VFe2Sn (I4/mmm), (100)-plane biaxial strain: +1.5% by SevenNet-l3i5 (machine-learned potential) -> volume per atom 13.5 Å^3/atom [experimental value: unstrained VFe2Sn (Fm-3m): volume 13.23 Å³/atom (diffraction)]
ordered Ge0.875Sn0.125 (P3m1), (0001)-plane biaxial strain: +3% by SevenNet-l3i5 (machine-learned potential) -> volume per atom 26.0 Å^3/atom
HfZrSiGeO8 (I-4m2) by PBE -> calculated E_gap 5.09 eV
Pt3Bi2Se2 (I213) by r2SCAN -> mean density of states in a window of roughly ±0.4 eV centred on EF 0.257 states/eV per atom
Li2TaAsO6 (P4/m) by PBE -> G_VRH 114.1 GPa, Young's modulus (Voigt–Reuss–Hill average) 277.5 GPa, C11 277.5 GPa, C12 121.3 GPa, C13 61.78 GPa, C33 431.7 GPa
P-AuBr, +2% uniaxial deformation along [100] by HSE06@PBE -> calculated E_gap 2.43 eV
InFeNAs (P3m1) by LDA -> heat of formation -0.07 eV/atom
Au2Cu (P-3m1), (0001)-plane biaxial strain: +1.5% by PBE -> mean density of states in a window of roughly ±0.2 eV centred on EF 0.292 states/eV per atom, Fermi velocity averaged over the Fermi surface 11.21 10⁵ m/s, strain energy 3.653 meV/atom